Calculated properties

ordered CdS0.6Se0.4 (R3m, #160), -0.75% [0001] uniaxial strain by PBE+D4 => electron effective mass 0.09 electron masses
Cu2CoSe3 (P-6m2, #187) by PBE => calculated band gap 0.00 eV
Y2RuAlO6 (Fm-3m, #225), under 20 GPa pressure by MACE-MPA-0 (machine-learned potential) => volume 10.3 Å³ per atom
Ba2TiSnO6 (P4/mmm, #123) by HSEsol (remark: doubtful: the step to a band edge, which was taken from another method's bands, may not hold here) => calculated band gap 4.04 eV
CaZrMoO6 (P312, #149) by MACE-MPA-0 (machine-learned potential) => elastic constant C44 28.48 GPa, Poisson's ratio (Hill average) 0.305, longitudinal speed of sound in a polycrystal 5.706 km/s, transverse speed of sound in a polycrystal 3.022 km/s, elastic Debye temperature 416.2 K
Ga3AlP2Sb2 (P3m1, #156), using the Ga3AlP2As2 cell parameters by PBEsol => density of states within about 0.2 eV of the Fermi level 0.092 states/eV per atom
NiMoP2 (P63/mmc, #194) by MACE-MPA-0 (machine-learned potential) (remark: without LO-TO splitting) => highest zone-center phonon 300 cm⁻¹
AuCu3-type YSn3 (Pm-3m, #221) by PBE (remark: without LO-TO splitting) => highest zone-center phonon 142 cm⁻¹
IrSn2 (Fm-3m, #225), under 3 GPa pressure by LDA => lowest optical phonon at the zone centre (negative if imaginary) 156.8 cm⁻¹
NbCd (Pmma, #51), (001) in-plane biaxial strain of -0.5% by PBEsol => density of states within about 0.2 eV of the Fermi level 0.771 states/eV per atom, mean Fermi velocity 3.890 10⁵ m/s, energy relative to the unstrained cell 1.000 meV/atom, mean in-plane stress, positive in tension -1.334 GPa
antifluorite sodium telluride by PW91 => calculated band gap 2.05 eV
zinc blende gallium antimonide by PBEsol (remark: without LO-TO splitting) => highest zone-center phonon 220 cm⁻¹; vs lab value: highest zone-centre phonon 225.6 cm⁻¹ (zinc blende, Raman scattering)
In2O2BrI (P4mm, #99), using the Bi2O2BrI cell parameters by B3LYP => calculated smallest direct gap 1.411 eV
ZrNbN2 (P-3m1) by r²SCAN => formation energy -1.57 eV per atom
In4Te2SeS (P3m1, #156), +1% [11-20] uniaxial strain, lateral dimensions fixed by r2SCAN+rVV10 => calculated smallest direct gap 0.250 eV
ordered HfSe1.5Te0.5 (P-3m1, #164) by PBEsol (remark: doubtful: it includes the strain energy of another functional's geometry) => formation energy -1.20 eV per atom